Simulation summary

Calculations on tetragonal As1 In4 N1 P2 (#121) with DFT-PBEsol yield a computed electronic band gap of 0.00 eV. Calculations on tetragonal Nb1 W4 (#87) with DFT-HSE06 yield a computed electronic band gap of 0.00 eV. With r²SCAN0, we obtain for C5H10N2O7P2 (P-1) a computed electronic band gap of 7.22 eV. With DFT (LDA), we obtain for tetragonal Co2 Ga3 Mn1 (#123) a computed electronic band gap of 0.00 eV. Calculations on tetragonal F1 I1 Rb1 (#139) (with the lattice vectors of CsIF) with DFT-HSE06 yield a computed electronic band gap of 2.76 eV. Calculations on rhombohedral Co1 O1 Sc2 (#166) (-2% [0001] uniaxial strain) with DFT-r2SCAN yield a computed electronic band gap of 0.00 eV. With DFT-HSE06, we obtain for monoclinic Ge3 Mo2 Si3 Ti1 (#5) (+2.4% [010] uniaxial strain, lateral dimensions fixed) a computed electronic band gap of 0.00 eV. In experiments on O2 Ti1 (anatase, I41/amd) at ambient pressure, the band gap is 3.2 eV. With DFT (LDA), we obtain for hexagonal O2 Ti1 (#194) (under 6 GPa) a computed electronic band gap of 3.52 eV. Calculations on Nb4WCr3N4 (Amm2) (-0.5% uniaxial strain along [100]) with DFT-HSE06 yield a computed electronic band gap of 0.00 eV. In experiments on La1 Sb1 (NaCl type, Fm-3m), the band gap is 0 eV (a metal, no gap). With DFT (LDA), we obtain for tetragonal La1 Sb1 (#123) a computed electronic band gap of 0.00 eV. Calculations on orthorhombic Cs2 Pb1 Te2 (#72) (-2.4% isotropic strain within the (001) plane) with DFT-HSE06 yield a computed electronic band gap of 2.12 eV. With HSE06+D3(BJ), we obtain for ScSeF (C2/m) (on the lattice of InSeF) a computed electronic band gap of 3.02 eV. In the lab, In1 S1 (Pnnm) shows a band gap of 2.07 eV (β, orthorhombic, indirect). Calculations on orthorhombic In1 S1 (#58) with r²SCAN50 yield a computed electronic band gap of 4.81 eV. Calculations on GeBr4 (C2/c) with HSE06+D3 yield a computed electronic band gap of 4.41 eV. Calculations on orthorhombic ordered Cd0.5Zn0.5Te (#38) with HSEsol yield a computed electronic band gap of 0.00 eV. Calculations on trigonal Ba1 O6 Ru1 Sb2 Sr2 (#156) (+3% isotropic strain within the (0001) plane) with LAK yield a computed electronic band gap of 0.00 eV. With revPBE0, we obtain for orthorhombic Au2 Ge1 O4 Sr1 (#23) (-3% [010] uniaxial strain, lateral dimensions fixed) a computed electronic band gap of 1.96 eV. With AM05, we obtain for CaCu5-type YCo5 (-2% [11-20] uniaxial strain) a computed electronic band gap of 0.00 eV. With DFT-PBEsol, we obtain for orthorhombic As1 Mo1 P1 (#29) (+2% isotropic strain within the (001) plane) a computed electronic band gap of 0.00 eV. With HSE12, we obtain for tetragonal Ag1 Ba1 Bi2 Cu1 (#129) (with the lattice vectors of BaAgCuSb2) a computed electronic band gap of 0.00 eV. With DFT-r2SCAN, we obtain for tetragonal ordered In0.6Ga0.4As (#119) a computed electronic band gap of 0.22 eV. With DFT-HSE06, we obtain for Ga4Al2PSb5 (P3m1) (+2.25% uniaxial strain along [1-100], other dimensions held) a computed electronic band gap of 0.28 eV. With DFT-PBEsol, we obtain for Cu5Ag5Sn2 (Pmmm) (on the lattice of Ag5Pd5Sn2) a computed electronic band gap of 0.00 eV. With DFT-PBEsol, we obtain for tetragonal Al2 Ge1 Ru2 Ta1 (#139) a computed electronic band gap of 0.00 eV. With rVV10, we obtain for tetragonal Co2 Ga2 Ir2 Ni1 Zn1 (#99) a computed electronic band gap of 0.00 eV. With DFT-HSE06, we obtain for orthorhombic Ca1 Ir1 Sn2 (#63) a computed electronic band gap of 0.00 eV. With mTASK, we obtain for C6H8B2O4 (P-1) (+2.4% biaxial strain in the (010) plane, other dimensions held) a computed electronic band gap of 4.49 eV. Calculations on BaMoH6 (R-3m) with DFT-HSE06 yield a computed electronic band gap of 0.00 eV. Calculations on tetragonal Pb1 Sn1 Te2 (#123) (-1.5% isotropic strain within the (001) plane) with N12-SX yield a computed electronic band gap of 0.29 eV. With DFT-r2SCAN, we obtain for trigonal In2 P4 Pb3 Zn2 (#164) (with the lattice vectors of Pb3Ag2Zn2P4) a computed electronic band gap of 0.00 eV. With DFT-HSE06, we obtain for tetragonal Al1 In1 N2 Ti6 (#123) (with the lattice vectors of Ti6TlInN2) a computed electronic band gap of 0.00 eV. Calculations on BaMgAg2Nb2O8 (P-3) (on the lattice of BaMgAg2As2O8) with B1WC yield a computed electronic band gap of 3.86 eV.